DFT results

| formula | symmetry | case | measured | theory | remark | result |
|---|---|---|---|---|---|---|
| hexagonal Eu2AgCuAs2 | P-6m2, no. 187 | - | - | PBE | - | net magnetic moment 2.34 μB per atom |
| tetragonal perovskite BaTiO3 | - | - | volume 12.86 Å³/atom (diffraction) | rigid-ion Morse (force field) | doubtful | volume 12.8 Å³ per atom |
| MoSeTe | - | free-standing 2D crystal | - | LDA | - | electron affinity 4.17 eV |
| hexagonal close-packed Ti | - | - | - | LDA | doubtful | mean Fermi velocity 2.537 10⁵ m/s |
| trigonal ordered Hg0.5Zn0.5Se | P3m1, no. 156 | (10-10) biaxial strain, ε = -0.8% | - | r2SCAN | - | theoretical smallest direct gap 0.249 eV |
| Hf3SnO8 | I-42m | - | Hf3SnO8 (alloy, Pbcn): static permittivity 13 (dielectric measurement) | PBEsol | - | static dielectric constant 74.1 |
| monoclinic ordered Sn0.25Si0.75O2 | C2/m, no. 12 | uniaxially strained by -2% along [010] | - | PBE | - | longest distance from Sn to its first shell of neighbours 2.075 Å; mean transverse strain 0.703 % |
| CsCl-type MgRh | Pm-3m | - | - | SCAN | doubtful | density of states within about 0.2 eV of the Fermi level 0.500 states/eV per atom |